First-principles data

| Crystal | Symmetry | Theory | Remark | Result | measured |
|---|---|---|---|---|---|
| anatase-type SnO2 | I41/amd | HSE06 | - | calculated band gap 3.4 eV | SnO2 (phase not stated): band gap = 3.6 eV (macroscopic bulk) |
| NbMnGe | Pnma | r²SCAN | - | volume 15 Å³ per atom | NbMnGe (P-62m): volume = 14.94 Å³/atom (diffraction) |
| BaBe2S3 | No. 63 | time-dependent LDA | - | energy loss at the strongest EEL peak by time-dependent density functional theory 22.7 eV | - |
| Li7TaO6 | No. 146 | r²SCAN | without LO-TO splitting | highest phonon wavenumber at q = 0 (without LO–TO splitting) 757 cm^-1 | - |
| Ca2ZnWO6 | No. 14 | r²SCAN | - | mass density 6.07 g/cm3; energy above the lowest-energy combination of other phases 16 meV per atom; energy of cohesion 5.77 eV/atom | - |
| SrI2 | Pnma | r2SCAN+rVV10 | - | formation energy -1.9 eV/atom | SrI2 (Pbca): formation enthalpy = -134 kcal/mol, or -1.937 eV/atom (single crystal, 298 K) |
| stannite Cu2CdGeSe4 | I-42m | a calculation of effective masses (r2SCAN on HSE06's structure, without spin-orbit coupling) | - | absolute VBM offset between spin channels 0.00 eV; direction-averaged effective mass of electrons or holes, whichever is heavier (r2SCAN) 0.74 m0 | - |
| LuInO3 | No. 148 | r2SCAN+rVV10 | - | mass density 8.58 g/cm3; energy above the lowest-energy combination of other phases 42 meV per atom; energy of cohesion 6.03 eV/atom | LuInO3 (P63cm): density = 8.3 g/cm³ |
| SrMg2 | No. 227 | r2SCAN, from the optical spectrum | - | intraband plasma frequency 4.45 eV | - |
| InBi | No. 129 | phonons alone in r2SCAN, at 300 K | - | mean free path of conduction electrons at 300 K with the r2SCAN meta-GGA 9.1 nm | - |
| ZnAl2SnAs4 | I-4 | a fit to the RPA's screening (on r2SCAN's bands) | - | screening wave vector 1.17 Å⁻¹ | - |
| Na2CoNiGe2 | No. 115 | r²SCAN | - | total magnetic moment per atom 0.0 μB/atom | - |
| MgPdSn | No. 189 | r²SCAN | - | formation energy -0.5 eV/atom | - |
| LaSbN2 | No. 15 | r2SCAN+rVV10 with independent particles and HSE06's gap | - | ion-clamped dielectric constant within the independent-particle approximation (IPA) 9.53; variation of the optical absorption onset with polarisation 0.40 eV; maximum theoretical power conversion efficiency (PCE) of a solar absorber layer 500 nm thick 13.8 %; linear absorption coefficient at a wavelength of 589 nm 3.80 per μm | - |
| Sc2IrAu | No. 225 | r²SCAN | - | mass density 11.09 g/cm3; energy above the lowest-energy combination of other phases 60 meV per atom; energy of cohesion 5.58 eV/atom; density of states at the Fermi level 0.54 per eV per atom | - |
| NaTl2F3 | No. 160 | r2SCAN+rVV10 | - | mass density 6.35 g/cm3; energy above the lowest-energy combination of other phases 116 meV per atom; energy of cohesion 3.54 eV/atom | - |